Computed values

Task: estimate the PBE result for Mo3NiB3 (Cmcm).
Answer: energy of formation -0.50 eV/atom

Q: What does r2SCAN+rVV10 give for SnSiGeO6 (P1)?
A: The hole mass (harmonic mean over directions) is 3.691 m_e.

Q: What does PBEsol give for manganese metagermanate ilmenite (-3.6% uniaxial strain along [0001], other dimensions held)?
A: The net moment is 0.00 μB/atom.

Task: estimate the r2SCAN result for ScGa4Al3N8 (Pm).
Answer: volume 11.4 Å³/atom

Q: What does PBEsol give for TiSiO4 (Cmmm)?
A: The mean electron mass is 0.82 m_e.

Q: What does PBEsol give for CoNi (P4/nmm)?
A: The net moment is 1.10 μB/atom.
In experiments on Co0.5Ni0.5 (alloy, fcc, Fm-3m), the saturation moment per atom is 1.173 μB (298 K).

Task: estimate the LDA result for Zn3SSeTe (P3m1).
Answer: volume 22.9 Å³/atom

Task: estimate the PBE result for LiBaB3S6 (Cc) (+2% biaxial strain in the (001) plane).
Answer: volume 23.6 Å³/atom
In the lab, unstrained LiBaB3S6 (Cc) shows a volume of 22.00 Å³/atom (diffraction).